PBE+D3 run on cobalt triantimonide (CoSb₃) (No. 204) finished: longitudinal speed of sound = 4.79 km/s, transverse speed of sound = 2.84 km/s, Debye temperature = 329 K; vs measured: longitudinal speed of sound 4590 m/s (skutterudite), transverse speed of sound 2788 m/s, Debye temperature 307 K (from the speed of sound)
r2SCAN meta-GGA run on Ni₂ZrSn (No. 225) finished: longitudinal speed of sound = 5.14 km/s
r2SCAN+D3 run on NaAlGe (No. 129) finished: longitudinal speed of sound = 5.03 km/s, transverse speed of sound = 2.95 km/s, Debye temperature = 353 K
DFT (PBE) run on chalcopyrite zinc tin arsenide (No. 122) finished: longitudinal speed of sound = 4.22 km/s, transverse speed of sound = 2.41 km/s, Debye temperature = 265 K; vs measured: transverse speed of sound 2.49 km/s, Debye temperature 271 K (from data near 4 K, thermal conductivity)
DFT (PBEsol) run on B2 thallium bromide finished: longitudinal speed of sound = 2.30 km/s, transverse speed of sound = 1.18 km/s, Debye temperature = 127 K; vs measured: longitudinal speed of sound 2.133 km/s (CsCl type, single crystal, 293 K, Hill average of single-crystal constants, ultrasonic pulse), transverse speed of sound 1.096 km/s (CsCl type, single crystal, 298 K, Hill average of single-crystal constants, ultrasonic pulse), Debye temperature 114 K (from elastic constants)
rVV10 run on NdAlGe (I41md) finished: longitudinal speed of sound = 4.83 km/s, transverse speed of sound = 2.85 km/s, Debye temperature = 330 K
DFT (PBEsol) run on thallium gallium telluride (TlGaTe₂) (No. 140) finished: longitudinal speed of sound = 2.61 km/s, transverse speed of sound = 1.49 km/s, Debye temperature = 158 K; vs measured: Debye temperature 155 K (TlSe type)
r2SCAN+D3 run on Ir3Ge7-type molybdenum antimonide finished: longitudinal speed of sound = 4.80 km/s, transverse speed of sound = 2.59 km/s, Debye temperature = 307 K; vs measured: Debye temperature 283 K (polycrystal, calorimetric, relaxation calorimetry)
optB88-vdW run on cerium hexaboride (CeB₆) (No. 221) finished: longitudinal speed of sound = 8.28 km/s, transverse speed of sound = 5.03 km/s, Debye temperature = 744 K; vs measured: Debye temperature 747 K
revPBE run on β-pyrochlore CsOs₂O₆ finished: longitudinal speed of sound = 5.68 km/s, transverse speed of sound = 3.34 km/s, Debye temperature = 444 K; vs measured: Debye temperature 232 K (β-pyrochlore)
vdW-DF3-opt2 run on rock-salt NaBr (Fm-3m) finished: longitudinal speed of sound = 3.51 km/s, transverse speed of sound = 2.02 km/s, Debye temperature = 223 K; vs measured: longitudinal speed of sound 3.357 km/s (rock salt, 298 K, Hill average of single-crystal elastic constants, ultrasonic pulse), transverse speed of sound 1.912 km/s (rock salt, 300 K, Hill average of single-crystal elastic constants, ultrasonic pulse), Debye temperature 224 K (NaCl structure, from elastic constants, near 0 K)
BLYP run on β-pyrochlore RbOs₂O₆ finished: longitudinal speed of sound = 5.78 km/s, transverse speed of sound = 3.38 km/s, Debye temperature = 450 K; vs measured: Debye temperature 230 K (beta-pyrochlore, powder, 1 K, calorimetric, specific heat)